Calculated properties

Formula & Space group & System & Functional & Remark & Result & observed \\
\hline
CuAlTe$_2$ & I$\bar{4}$2d & uniaxial strain ∥ [100]: +0.8% & DFT (r2SCAN) & - & strain energy per atom 0.253 meV/atom; uniaxial normal stress (compression negative) 0.551 GPa & - \\
Ni$_3$Pd & I4/mmm & FM & DFT (PBEsol) & - & magnetic moment 0.60 μB per atom & Ni0.75Pd0.25 (alloy, Fm-3m): saturation moment per atom = 0.59 μB \\
C23H12F3NO6Se4 & P-1 & - & DFT-LDA & - & hole effective mass (harmonic mean over directions) 3.150 m₀ & - \\
BaSrRhH$_5$ & Imm2 & uniaxial strain ∥ [100]: -2.4% & DFT (r2SCAN) & - & strain energy per atom 1.616 meV/atom; uniaxial normal stress (compression negative) -1.304 GPa & - \\
HfTi2Zn3 & P4/mmm & - & PET-OMat-S (machine-learned potential) & - & frequency of the lowest Γ-point optical mode (negative values denote imaginary frequencies) 96.66 cm-1 & - \\
Na4TaNb3N8 & P-4 & - & DFT (PBEsol) & doubtful & hole effective mass (harmonic mean over directions) 1.493 m₀ & - \\
Cu$_2$HgTiSeTe$_3$ & Cm & - & SevenNet-0 (machine-learned potential) & - & frequency of the lowest Γ-point optical mode (negative values denote imaginary frequencies) 25.75 cm-1 & - \\
BiScO$_3$ & Pcca & - & SevenNet-l3i5 (machine-learned potential) & - & volume 15.5 Å^3/atom & BiScO3 (C2): volume = 13.73 Å³/atom (diffraction) \\